{"formula": "γ-sodium ferrite", "xc": "r²SCAN+U", "largest local moment [μ_B]": 3.70, "magnetization [T]": 0.00, "energetic preference for ferromagnetism over the lowest-lying alternative ordering [meV per magnetic atom]": -289, "lab value": "NaFeO2 (R-3m): saturation moment per atom = 1.25 μB (in a saturating field, pulsed-field magnetization to 25 T); NaFeO2 (β, Pna21): ordered moment = 4.2 μB (for Fe, 290 K)"}
{"formula": "CrCd3Hg8Te12", "sg": "P1, No. 1", "xc": "r²SCAN+rVV10", "remark": "the magnetic order is undecided", "largest local moment [μ_B]": 3.63, "magnetization [T]": 0.06, "energetic preference for ferromagnetism over the lowest-lying alternative ordering [meV per magnetic atom]": 1}
{"formula": "europium(III) oxybromide", "sg": "P4/nmm, No. 129", "xc": "r2SCAN", "remark": "the magnetic order is undecided", "largest local moment [μ_B]": 6.00, "magnetization [T]": 1.08, "magnitude of the spin polarization at the Fermi level [%]": 100, "energetic preference for ferromagnetism over the lowest-lying alternative ordering [meV per magnetic atom]": 0.0}
{"formula": "V2HfO6", "sg": "C2/m, No. 12", "xc": "r²SCAN+U", "largest local moment [μ_B]": 0.73, "magnetization [T]": 0.00, "energetic preference for ferromagnetism over the lowest-lying alternative ordering [meV per magnetic atom]": -1}
{"formula": "AuIn24As7Se48", "sg": "P1", "xc": "r²SCAN+rVV10", "largest local moment [μ_B]": 0.40, "magnetization [T]": 0.00, "energetic preference for ferromagnetism over the lowest-lying alternative ordering [meV per magnetic atom]": -3}
{"formula": "Al2Fe8Si", "sg": "C2/m, No. 12", "xc": "PBEsol", "largest local moment [μ_B]": 2.07, "magnetization [T]": 0.00, "magnitude of the spin polarization at the Fermi level [%]": 0.00, "energetic preference for ferromagnetism over the lowest-lying alternative ordering [meV per magnetic atom]": -23}
{"formula": "Gd2TiO5", "sg": "Pnma", "xc": "r2SCAN", "remark": "the magnetic order is undecided", "largest local moment [μ_B]": 6.87, "magnetization [T]": 0.00, "energetic preference for ferromagnetism over the lowest-lying alternative ordering [meV per magnetic atom]": -3}
{"formula": "TaZn4Cd11Te16", "sg": "Cm, No. 8", "xc": "r²SCAN+rVV10", "remark": "the magnetic order is undecided", "largest local moment [μ_B]": 1.48, "magnetization [T]": 0.03, "energetic preference for ferromagnetism over the lowest-lying alternative ordering [meV per magnetic atom]": 0.0}
{"formula": "Ni4Cu3", "sg": "R-3m", "xc": "r2SCAN", "remark": "the magnetic order is undecided", "largest local moment [μ_B]": 0.82, "magnetization [T]": 0.00, "magnitude of the spin polarization at the Fermi level [%]": 0.00, "energetic preference for ferromagnetism over the lowest-lying alternative ordering [meV per magnetic atom]": 0.0}
{"formula": "Pd6MnZr", "sg": "Fm-3m, No. 225", "xc": "r2SCAN", "largest local moment [μ_B]": 4.26, "magnetization [T]": 0.00, "magnitude of the spin polarization at the Fermi level [%]": 0.00, "energetic preference for ferromagnetism over the lowest-lying alternative ordering [meV per magnetic atom]": -12}
{"formula": "Ir4Ni3Ta", "sg": "I4/mmm, No. 139", "xc": "r2SCAN", "largest local moment [μ_B]": 0.60, "magnetization [T]": 0.14, "magnitude of the spin polarization at the Fermi level [%]": 20}
{"formula": "Zn3Zr3O", "sg": "Fd-3m, No. 227", "xc": "r²SCAN+rVV10", "largest local moment [μ_B]": 0.04, "magnetization [T]": 0.03, "magnitude of the spin polarization at the Fermi level [%]": 8}
{"formula": "W23AgN48", "sg": "C2, No. 5", "xc": "r2SCAN", "largest local moment [μ_B]": 0.54, "magnetization [T]": 0.04}
{"formula": "GdBCO (Gd-123)", "xc": "r2SCAN", "largest local moment [μ_B]": 6.88, "magnetization [T]": 0.00, "magnitude of the spin polarization at the Fermi level [%]": 0.00, "energetic preference for ferromagnetism over the lowest-lying alternative ordering [meV per magnetic atom]": -54, "lab value": "ordered moment = 7.4 μB (for Gd, neutron diffraction)"}
{"formula": "Ti3ScAs2", "sg": "I4mm, No. 107", "xc": "r2SCAN", "largest local moment [μ_B]": 0.51, "magnetization [T]": 0.00, "magnitude of the spin polarization at the Fermi level [%]": 0.00, "energetic preference for ferromagnetism over the lowest-lying alternative ordering [meV per magnetic atom]": -17}
{"formula": "RhMnSm2O6", "sg": "P2_1/c, No. 14", "xc": "HSE06", "remark": "4f moments left out", "largest local moment [μ_B]": 3.25, "magnetization [T]": 0.00, "energetic preference for ferromagnetism over the lowest-lying alternative ordering [meV per magnetic atom]": -5}
{"formula": "V2CaO5", "sg": "Pmmn, No. 59", "xc": "HSE06", "largest local moment [μ_B]": 0.70, "magnetization [T]": 0.00, "energetic preference for ferromagnetism over the lowest-lying alternative ordering [meV per magnetic atom]": -12}
{"formula": "BaCoSiO4", "sg": "P63", "xc": "r2SCAN", "remark": "the magnetic order is undecided", "largest local moment [μ_B]": 2.43, "magnetization [T]": 0.00, "energetic preference for ferromagnetism over the lowest-lying alternative ordering [meV per magnetic atom]": -2}
{"formula": "Ru3Sr6O14", "sg": "P3, No. 143", "xc": "r2SCAN", "remark": "the magnetic order is undecided", "largest local moment [μ_B]": 1.55, "magnetization [T]": 0.00, "energetic preference for ferromagnetism over the lowest-lying alternative ordering [meV per magnetic atom]": -10}
{"formula": "UIr", "sg": "Cmcm", "xc": "r2SCAN", "remark": "the magnetic order is undecided", "largest local moment [μ_B]": 1.85, "magnetization [T]": 0.00, "magnitude of the spin polarization at the Fermi level [%]": 0.00, "energetic preference for ferromagnetism over the lowest-lying alternative ordering [meV per magnetic atom]": -2, "lab value": "UIr (monoclinic, FM1, P21): saturation moment per atom = 0.25 μB (ordered moment per U atom); UIr (monoclinic, P21): ordered moment = 0.6 μB (for U)"}
{"formula": "Hf4CoAg", "sg": "P4/mmm", "xc": "r2SCAN", "remark": "the magnetic order is undecided", "largest local moment [μ_B]": 1.42, "magnetization [T]": 0.00, "magnitude of the spin polarization at the Fermi level [%]": 0.00, "energetic preference for ferromagnetism over the lowest-lying alternative ordering [meV per magnetic atom]": -3}
{"formula": "NiC2O4", "sg": "P21/c", "xc": "r²SCAN+U", "largest local moment [μ_B]": 1.70, "magnetization [T]": 0.00, "energetic preference for ferromagnetism over the lowest-lying alternative ordering [meV per magnetic atom]": -18}
{"formula": "ordered Zr13.5Ti0.5Te13", "sg": "P-6m2, No. 187", "xc": "r2SCAN", "remark": "the magnetic order is undecided", "largest local moment [μ_B]": 1.57, "magnetization [T]": 0.00, "magnitude of the spin polarization at the Fermi level [%]": 0.00}
{"formula": "Pt4Ni3", "sg": "R3, No. 146", "xc": "r2SCAN", "largest local moment [μ_B]": 1.01, "magnetization [T]": 0.51, "magnitude of the spin polarization at the Fermi level [%]": 62, "energetic preference for ferromagnetism over the lowest-lying alternative ordering [meV per magnetic atom]": 81}
{"formula": "Ru5ScSr18Na6O36", "sg": "P-3, No. 147", "xc": "r2SCAN", "remark": "the magnetic order is undecided", "largest local moment [μ_B]": 1.48, "magnetization [T]": 0.16, "magnitude of the spin polarization at the Fermi level [%]": 100}
{"formula": "MnO2", "sg": "I4/m", "xc": "r²SCAN+U", "largest local moment [μ_B]": 2.59, "magnetization [T]": 0.00, "energetic preference for ferromagnetism over the lowest-lying alternative ordering [meV per magnetic atom]": -21, "lab value": "MnO2 (P42/mnm): ordered moment = 2.34 μB (for Mn)"}
{"formula": "Co2CeGe2", "sg": "I4/mmm, No. 139", "xc": "r2SCAN", "largest local moment [μ_B]": 1.05, "magnetization [T]": 0.14, "magnitude of the spin polarization at the Fermi level [%]": 17}
{"formula": "RuMn3Y2Ge4", "sg": "P-4m2, No. 115", "xc": "r2SCAN", "largest local moment [μ_B]": 3.56, "magnetization [T]": 0.20, "magnitude of the spin polarization at the Fermi level [%]": 14, "energetic preference for ferromagnetism over the lowest-lying alternative ordering [meV per magnetic atom]": -95}
{"formula": "Sr2TiRuO6", "sg": "C2/m", "xc": "r2SCAN", "largest local moment [μ_B]": 1.12, "magnetization [T]": 0.19, "magnitude of the spin polarization at the Fermi level [%]": 100, "energetic preference for ferromagnetism over the lowest-lying alternative ordering [meV per magnetic atom]": 67}
{"formula": "Ba4Cu2Sc2O9", "sg": "Fmmm", "xc": "r2SCAN", "largest local moment [μ_B]": 0.23, "magnetization [T]": 0.00, "energetic preference for ferromagnetism over the lowest-lying alternative ordering [meV per magnetic atom]": -4}
{"formula": "Ga5Ni3Ca2", "sg": "Ibam, No. 72", "xc": "r2SCAN", "remark": "the magnetic order is undecided", "largest local moment [μ_B]": 0.12, "magnetization [T]": 0.01, "magnitude of the spin polarization at the Fermi level [%]": 3, "energetic preference for ferromagnetism over the lowest-lying alternative ordering [meV per magnetic atom]": 0.0}
{"formula": "CeIr3B2", "sg": "P6/mmm", "xc": "r2SCAN", "remark": "the magnetic order is undecided", "largest local moment [μ_B]": 0.86, "magnetization [T]": 0.12, "magnitude of the spin polarization at the Fermi level [%]": 14, "energetic preference for ferromagnetism over the lowest-lying alternative ordering [meV per magnetic atom]": 2}